DFT results

Compound, Space group, Case, measured, Method, Volume [Å³ per atom]
Pd, Fm-3m, -, volume 14.71 Å³/atom (diffraction), SevenNet-l3i5 (machine-learned potential), 15.5
rock-salt SrSe, Fm-3m, -, volume 30.23 Å³/atom (diffraction), r²SCAN, 30.9
tetragonal LiZnPS4, "I-4, no. 82", -, volume 20.96 Å³/atom (diffraction), GGA-PBEsol, 20.8
B2 MgAu, Pm-3m, -, volume 17.31 Å³/atom (diffraction), r²SCAN, 17.5
theta-TaN, "P-6m2, no. 187", -, volume 10.78 Å³/atom (diffraction), r²SCAN, 10.8
Ag, -, -, volume 16.87 Å³/atom (diffraction), optB86b-vdW, 17.1
zinc-blende GaN, F-43m, -, GaN (P63mc): volume 11.52 Å³/atom (diffraction), SevenNet-0 (machine-learned potential), 11.7
orthorhombic InI, "Cmcm, no. 63", -, volume 37.20 Å³/atom (diffraction), DFT-LDA, 33.6
CdTe, -, -, volume 34.01 Å³/atom (diffraction), DFT-LDA, 32.6
LiAg, P4/nmm, 4 + 4 superlattice, LiAg (Pm-3m): volume 15.90 Å³/atom (diffraction), GGA-PBEsol, 17.3
ZnO, F-43m, -2% biaxial strain in the (001) plane, "unstrained ZnO (P63mc): volume 11.90 Å³/atom (298 K, diffraction)", Tersoff (force field), 11.6
perovskite KZnF3, Pm-3m, at 3 GPa, KZnF3 (Pm-3m) at ambient pressure: volume 13.29 Å³/atom (diffraction), PBE+D3(BJ), 13.3